First-principles data

Experimentally, GaP (P63mc) has a band gap of 2.19 eV (nanostructure, film, 10 K, photoluminescence excitation). At the DD-RSH-CAM level, a Sc substitutional on Ga (Sc_Ga) in wurtzite gallium monophosphide (1 of 18 replaced) shows a calculated max. energy gap near E_F of 2.318 eV and a calculated ε(lowest unoccupied) − ε(highest occupied) of 2.318 eV.
At the DFT (r2SCAN) level, Rb4Zn2PbSn in Amm2 shows a calculated max. energy gap near E_F of 0.616 eV and a calculated ε(lowest unoccupied) − ε(highest occupied) of 0.616 eV.
According to r²SCAN+D4, In7GaTe4Se4 in Pm, no. 6 has a calculated max. energy gap near E_F of 0.489 eV and a calculated ε(lowest unoccupied) − ε(highest occupied) of 0.489 eV.
At the hybrid DFT (HSE06) level, a S substitutional on O (S_O) (5-fold site) in Ba2LaNbO6 in C2/m, no. 12 (1 of 24 replaced) shows a calculated max. energy gap near E_F of 4.195 eV and a calculated ε(lowest unoccupied) − ε(highest occupied) of 4.195 eV.
At the r²SCAN+D3(BJ) level, a Ge substitutional on P (Ge_P) in phosphorus(V) sulfide in C2/c, no. 15 (1 of 8 replaced) shows a calculated max. energy gap near E_F of 0.786 eV and a calculated ε(lowest unoccupied) − ε(highest occupied) of 0.502 eV.
As measured, undoped Ga2S3 (Cc) has a band gap of 3.2 eV. According to DD-RSH-CAM, Te substituting for S (site 2 of 3) in monoclinic Ga2S3 in Cc (1 in 18) has a calculated max. energy gap near E_F of 2.518 eV and a calculated ε(lowest unoccupied) − ε(highest occupied) of 2.518 eV.
When undoped MgSnN2 (alloy, Fm-3m) is measured, the band gap is 2.3 eV. According to DFT-PBEsol, a Nb substitutional on Sn (Nb_Sn) in magnesium tin nitride in Pna2_1, no. 33 (1 of 8 replaced) has a calculated max. energy gap near E_F of 1.422 eV and a calculated ε(lowest unoccupied) − ε(highest occupied) of 0.000 eV.
At the DFT (r2SCAN) level, CsRbBi2S4 in C2, no. 5 shows a calculated max. energy gap near E_F of 2.117 eV and a calculated ε(lowest unoccupied) − ε(highest occupied) of 2.117 eV.
At the hybrid DFT (HSE06) level, a P substitutional on Se (P_Se) (next to 6 Pb) in Pb4SnS3Se2 in Cm, no. 8 (1 of 6 replaced) shows a calculated max. energy gap near E_F of 0.442 eV and a calculated ε(lowest unoccupied) − ε(highest occupied) of 0.000 eV.
According to DFT-PBEsol, an Al substitutional on Zn (Al_Zn) in Cd3ZnSe4 in Pmm2, no. 25 (1 of 4 replaced) has a calculated max. energy gap near E_F of 0.549 eV and a calculated ε(lowest unoccupied) − ε(highest occupied) of 0.000 eV.
At the hybrid DFT (HSE06) level, a neutral O vacancy (V_O) (4-fold site) in tribarium silicate in P-43m, no. 215 (36-atom host supercell) shows a calculated max. energy gap near E_F of 3.034 eV and a calculated ε(lowest unoccupied) − ε(highest occupied) of 3.034 eV.
According to DFT (r2SCAN), a Si substitutional on P (Si_P) in ZnSnPSb in Cc, no. 9 (10% Si doping) has a calculated max. energy gap near E_F of 0.522 eV and a calculated ε(lowest unoccupied) − ε(highest occupied) of 0.000 eV.